We ran DFT (PBEsol) on Al6PAs2Sb3 (space group P3m1) (remark: doubtful: the gap is so narrow that the bands may be inverted) and found that its hole conductivity effective mass (directional harmonic mean) is 0.264 m_0.
When VFeCoIn (space group F-43m) is calculated with DFT (PBEsol) (remark: not the ground state), the lowest ω_opt(Γ) (< 0 if imaginary) is 169.4 cm⁻¹.
When Pd2Ag2Zn (space group I4/mmm) is calculated with DFT (PBEsol), the volume per atom is 15.0 Å³/atom.
When FrRbAg2Se2 (space group C2/m) is calculated with DFT (r2SCAN), the lattice parameter along the a axis is 7.933 Å, the lattice constant b is 4.584 Å, the lattice parameter c is 10.45 Å, the D_calc is 5.960 g/cm³, the nearest-neighbor distance averaged over all atoms is 3.002 Å and the mean Se–neighbor distance (3 nearest neighbors) is 2.646 Å.
When SrCaI2Br2 (space group P-1) is calculated with DFT (PBEsol), the lowest ω_opt(Γ) (< 0 if imaginary) is 37.12 cm⁻¹, the ⟨ε∞⟩ is 3.888 and the zero-frequency electronic refractive index (directional average) is 1.972.
As measured, NiCuSb2 (P-3m1) has a volume of 18.26 Å³/atom (diffraction). When NiCuSb2 (space group P-3m1) is calculated with DFT (PBEsol), the volume per atom is 17.9 Å³/atom.
When LaBiO2Se (space group I4mm) is calculated with DFT (r2SCAN), the D_calc is 7.789 g/cm³, the nearest-neighbor distance averaged over all atoms is 2.497 Å, the lattice parameter along the a axis is 3.962 Å, the lattice parameter c is 12.47 Å and the ⟨dNN⟩ (Se site, 22-fold coordination) is 3.686 Å.
We ran PET-OMat-S+D3(BJ) (machine-learned potential) on InGaSe2 (space group P3m1) ([11-20]–[0001] shear strain: +4.5%) (remark: without LO-TO splitting) and found that its highest Γ-point phonon frequency is 261 cm⁻¹.
We ran DFT (PBEsol) on ScNaSSe (space group R3m) and found that its E_form is -1.59 eV per atom.
When Ge5Sn (space group Imm2) is calculated with DFT (r2SCAN), the lowest ω_opt(Γ) (< 0 if imaginary) is 66.81 cm⁻¹, the mean phonon thermal conductivity κph at a temperature of 300 K is 27.99 W m-1 K-1 and the mean phonon thermal conductivity κph at room temperature, excluding phonon-isotope scattering is 30.75 W m-1 K-1.
We ran LAK on TaCuNi (space group P63/mmc) and found that its electronic density of states near the Fermi level (within about 0.2 eV) is 0.655 states/eV per atom.
When NaSnP (space group P63mc) is calculated with rev-vdW-DF2, the calculated direct gap Eg,dir is 1.069 eV.
When Cd2SnSiBi4 (space group I-42m) is calculated with hybrid DFT (HSE06), the E_form is 0.15 eV per atom.
When Sr2MnSnO6 (space group I4/m) (+2.4% biaxial strain in the (001) plane) is calculated with PET-OMat-S (machine-learned potential), the lowest ω_opt(Γ) (< 0 if imaginary) is -97.49 cm⁻¹.
When Ta2W3Ru2 (space group R-3m) is calculated with DFT (r2SCAN), the D_calc is 16.72 g/cm³, the nearest-neighbor distance averaged over all atoms is 2.652 Å, the lattice parameter along the a axis is 4.490 Å, the lattice parameter c is 19.04 Å and the ⟨dNN⟩ (Ru site, 8-fold coordination) is 2.738 Å.
When Sn3Ge5 (space group Cm) (+3% (001) biaxial strain, out-of-plane dimension fixed) is calculated with DFT (r2SCAN) (remark: without LO-TO splitting), the highest Γ-point phonon frequency is 243 cm⁻¹.
When Mg2CuInS4 (space group I-42m) is calculated with DFT-LDA (remark: doubtful), the hole conductivity effective mass (directional harmonic mean) is 0.581 m_0.
When SrAsH (space group P21/m) (+1.6% (010) biaxial strain, out-of-plane dimension fixed) is calculated with LAK, the strain-induced change in total energy is 2.929 meV/atom and the mean in-plane stress σ∥ (positive = tensile) is 1.248 GPa.
When B7N5P2 (space group I-4m2) is calculated with DFT (r2SCAN), the calculated VBM–CBM gap is 0.97 eV.
When Ti5Mo3 (space group Im-3m) is calculated with DFT (PBEsol), the lowest ω_opt(Γ) (< 0 if imaginary) is -35.70 cm⁻¹.
We ran DFT (PBEsol) on ZrW2MoSi8 (space group Pmmm) and found that its electronic density of states near the Fermi level (within about 0.4 eV) is 0.231 states/eV per atom, its VRH shear modulus G is 162.3 GPa, its Young's modulus E in the Hill approximation is 382.8 GPa, its Poisson's ratio from the Hill-averaged bulk and shear moduli is 0.179, its longitudinal sound speed in the polycrystalline material is 7.339 km s⁻¹ and its transverse wave speed cT in a polycrystalline solid is 4.589 km s⁻¹.
We ran DFT (r2SCAN) on CdAl2SeTe3 (space group P1) (ε = +3% along [010], all other strain components zero) and found that its strain-induced change in total energy is 3.959 meV/atom and its axial stress under uniaxial loading (tensile positive) is 1.327 GPa.
We ran SevenNet-0 (machine-learned potential) on LaZrAu2Ge2 (space group P-3m1) and found that its E_form is -0.77 eV per atom.
We ran DFT (PBEsol) on Ca3Ga2As4 (space group C2/c) and found that its lowest ω_opt(Γ) (< 0 if imaginary) is 65.07 cm⁻¹.